Q: What does MACE-MPA-0 (machine-learned potential) give for a neutral vacancy on the selenium sublattice (next to 1 Ge and 2 Sn) in SnGe3SSe3 [Pm] (relative to the pure elements, supercell of 32 atoms) (remark: doubtful: it includes the strain energy of another functional's geometry)?
A: The defect formation energy is 1.95 eV.

Q: What does SevenNet-l3i5 (machine-learned potential) give for scandium aluminate [R-3]?
A: The shear modulus (Hill average) is 90.38 GPa, the Young's modulus (Hill average) is 234.4 GPa, the elastic constant C11 is 336.4 GPa, the elastic constant C12 is 158.7 GPa, the elastic constant C13 is 110.2 GPa and the elastic constant C33 is 306.3 GPa.
Measurements on ScAlO3 (perovskite, Pnma) find a shear modulus of 140 GPa (isotropic aggregate value).

Q: What does PBE+D3(BJ) give for an ultrathin sheet of ZrSSe [P3m1] (number of layers: 5) (remark: doubtful)?
A: The electron affinity is 5.34 eV.

Task: estimate the r2SCAN result for Fe substituting for Al (12-fold site) in IrCuAl2 [Cmme] (1 in 16).
Answer: density of states within about 0.4 eV of the Fermi level 0.124 states/eV per atom, spin polarisation near the Fermi level -27.53 %, net spin moment of the cell 3.937 μB and largest spin moment on one atom 3.108 μB

Q: What does GFN1-xTB (tight binding) give for NbSi5C3Ge3 [P3m1]?
A: The density of states within about 0.4 eV of the Fermi level is 0.518 states/eV per atom.

Q: What does LDA give for a neutral phosphorus-on-arsenic antisite (next to 2 Al and 2 In) in AlIn2PAs2 [Cm] (relative to the pure elements, supercell of 36 atoms) (remark: doubtful: it includes the strain energy of another functional's geometry)?
A: The defect formation energy is 0.05 eV.

Q: What does PBEsol give for phosphorus substituting for selenium (next to 1 Bi and 2 Sb) in a sheet of BiSbSe2Te (substitution level 1/8)?
A: The lattice constant a is 4.083 Å, the lattice constant b is 7.091 Å, the height between the outermost atoms is 7.314 Å, the mean distance from the doped site to its 3 nearest neighbours is 2.668 Å and the change in area per atom is -1.885 %.

Q: What does PBE give for BST50 [Fm-3m]?
A: The calculated band gap is 1.70 eV.
Measurements on Ba0.5Sr0.5TiO3 (alloy, Pm-3m) find an optical gap of 3.96 eV (film).

Task: estimate the MACE-MPA-0 (machine-learned potential) result for a neutral Sb vacancy in AlSb [F-43m] (32-atom cell, Sb-rich).
Answer: defect formation energy 2.89 eV

Task: estimate the PBEsol result for a neutral Mn vacancy in Sr2MnO4 [I4/mmm] (28-atom cell).
Answer: calculated gap between filled and empty levels 0.000 eV

Q: What does PBEsol give for rubidium tetrachloropalladate [P4/mmm]?
A: The volume is 31.7 Å³/atom.

Task: estimate the PBE result for selenium substituting for phosphorus (site 2 of 2) in In3P2As [P3m1] (Se doping level: 25%).
Answer: calculated gap between filled and empty levels 0.000 eV

Q: What does r2SCAN give for Cd2ZnHgTe4 [Cm]?
A: The volume is 33.5 Å³/atom.

Q: What does PBE give for Ag substituting for Cd (site 2 of 2) in MgCd2Zn3O6 [P3m1] (1 in 6) (remark: doubtful)?
A: The substitution energy is 2.55 eV.

Q: What does PET-MAD-S 1.6 (machine-learned potential) give for a neutral tin-on-tellurium antisite (6-fold site) in SnGe3Se2Te2 [Pm] (relative to the pure elements, supercell of 32 atoms)?
A: The defect formation energy is 1.57 eV.

Q: What does PBE give for a neutral vacancy on the titanium sublattice in ordered Zr0.5Ti0.5C [R-3m] (28 atoms per supercell)?
A: The density of states within about 0.4 eV of the Fermi level is 0.292 states/eV per atom.

Task: estimate the PBEsol result for KNaGa2Te4 [I422].
Answer: bulk modulus 23 GPa

Task: estimate the PBE+D3(BJ) result for arsenic substituting for selenium in ordered WS1.5Se0.5 [Pmn21] (substitution level 1/4).
Answer: lattice constant a 3.186 Å, lattice constant b 12.21 Å, lattice constant c 5.521 Å, mean distance from the doped site to its 3 nearest neighbours 2.544 Å and change in volume per atom -0.879 %

Q: What does PBEsol give for the (0 1 0) TaTi surface [Cmmm] (thickness t = 4.6 Å)?
A: The work function is 4.12 eV.

Q: What does PBEsol give for the (10-10) AlAg surface [R-3m] (thickness t = 4.2 Å)?
A: The work function is 4.48 eV.

Task: estimate the B3LYP result for a neutral vacancy on the scandium sublattice in InScO3 [P63/mmc] (30 atoms per supercell).
Answer: calculated widest gap near the Fermi level 1.955 eV, calculated gap between filled and empty levels 0.000 eV, net spin moment of the cell 3 μB and largest spin moment on one atom 0.562 μB

Q: What does PBEsol give for a neutral vacancy on the silicon sublattice in natisite-type lithium titanium silicate (36 atoms per supercell)?
A: The net spin moment of the cell is 4 μB and the largest spin moment on one atom is 0.739 μB.

Task: estimate the LDA result for TiZr3Sr4O12 [Im-3m] (remark: doubtful: it includes the strain energy of another functional's geometry).
Answer: energy of mixing from SrTiO3 and SrZrO3 in the Pm-3m structure 14.17 meV/atom

Task: estimate the PBEsol result for CoNiGeSi [P21].
Answer: density of states within about 0.2 eV of the Fermi level 0.442 states/eV per atom

Q: What does PBE give for a neutral vacancy on the tantalum sublattice in Nb2TaN3 [P-6m2] (24 atoms per supercell)?
A: The mean outward shift of the defect site's first shell of neighbours is 0.084 Å and the largest shift of a host atom is 0.113 Å.

Q: What does r2SCAN+SOC give for GeSiCSn [Pm]?
A: The density of states within about 0.4 eV of the Fermi level is 0.081 states/eV per atom.

Task: estimate the PBEsol result for CoCuSn2 [P-3m1].
Answer: volume 17.3 Å³/atom

Task: estimate the HSE06 result for an ultrathin sheet of tungsten disulfide [P63/mmc] (1-layer).
Answer: calculated smallest direct gap 2.454 eV
In the lab, WS2 (P63/mmc) shows a smallest direct gap of 1.97 eV (roughly, as the A exciton's energy, at an unstated temperature, by spectroscopic ellipsometry, on exfoliated multilayer flakes).

Task: estimate the LDA result for BiSbS3 [Cm].
Answer: hole mass (harmonic mean over directions) 0.738 m_e

Task: estimate the HSE06@PBE result for a sheet of Si2Ge2H (with F for the outermost H).
Answer: ionization energy 7.49 eV

Task: estimate the PBE result for iodine substituting for tellurium (next to 3 Ge and 3 Sb) in Ge2SbAsTe5 [P3m1] (I doping level: 5%).
Answer: calculated gap between filled and empty levels 0.000 eV

Task: estimate the PBE result for an ultrathin sheet of Sb8Se6TeS5.
Answer: ionization energy 5.24 eV